First-principles data

In the lab, UPSe (I4/mmm) shows a saturation moment per atom of 0.3433 μB (5 K, spontaneous moment from easy-axis magnetisation). UPSe (P4/nmm, #129) was studied in PBEsol+SOC (remark: doubtful), where its magnetization M equals 0.5 Bohr magnetons per atom.
Within optB86b-vdW, C18H8N4O2 (C2/m) (at 4 GPa) (remark: doubtful) is found to have an effective mass of electrons of 1.23 m0.
Within vdW-DF-cx, TlLa2NaS4 (P2/m, #10) (remark: doubtful) is found to have an effective mass of electrons of 0.83 m0.
stillwellite-type CaBPO5 was studied in mBEEF, where its harmonic mean of the directional hole effective masses equals 1.407 m0.
Hg2CdMgSe4 (Amm2, #38) was studied in HSE06, where its volume per atom equals 29 A^3/atom.
TiSn2Se3Te3 (P3m1, #156) was studied in r2SCAN+rVV10, where its density of states N(E) averaged over approximately E_F ± 0.2 eV equals 0.222 states/eV per atom.
Within GLLB-SC, SnCl2F (I4/mmm) (at 2 GPa) (remark: doubtful) is found to have a harmonic mean of the directional hole effective masses of 0.525 m0.
InAu6Sr2 (Fm-3m, #225) was studied in r2SCAN, where its volume per atom equals 24 A^3/atom.